GGA-PBEsol gives CuWSe4 (P2/c) a mass density of 8.059 g cm⁻³, a mean nearest-neighbour distance of 2.447 Å, an a of 5.394 Å, a length of lattice vector b of 7.046 Å, a c lattice constant of 6.113 Å and an average distance from the Se site to the atoms in its nearest-neighbour shell of 2.487 Å.

r2SCAN-L gives NaPSe2 (R3m) a mean atomic volume of 21.9 Å^3/atom.

SOGGA11 gives MoW2Mn6Pt3 (C2/m) a near-Fermi-level density of states (DOS, window half-width ≈ 0.4 eV) of 0.983 states/eV per atom, a degree of spin polarisation around EF of -15.53 % and a maximum site-projected spin moment of 0.924 μB.

GGA-PBEsol predicts that Sc2Te3 (scandium(III) telluride) (R-3c) has an enthalpy of formation of -1.19 eV per atom.

HSE predicts that Hf3NbN4 (P-6m2) has a mean atomic volume of 11.3 Å^3/atom.

GGA-PBEsol predicts that Hf3NbCN3 (P3m1) (at the lattice parameters of Hf3ZrCN3) has a room-temperature resistivity of 55.9 μΩ·cm.

BEEF-vdW gives RhIn2 (P4/mmm) (remark: without LO-TO splitting) an ω_max(Γ) of 191 cm^-1.

r2SCAN+SOC gives Y4AsSbBi2 (P2/m) a calculated energy gap of 0.00 eV.

sX-LDA predicts that CaSr4Se3S2 (Cm) has a calculated min. direct gap of 3.113 eV.

SevenNet-l3i5 (machine-learned potential) gives BaMg2As2O8 (R-3) an enthalpy of formation of -2.13 eV per atom.

rVV10 predicts that MgZn7O8 (P3m1) (+1.5% biaxial strain in the (0001) plane) has a calculated energy gap of 0.96 eV.

r²SCAN gives B20 rhodium germanide (P213) an enthalpy of formation of -0.49 eV per atom. As measured, RhGe (Pnma) has a formation enthalpy of -110 kJ/mol (by direct synthesis calorimetry).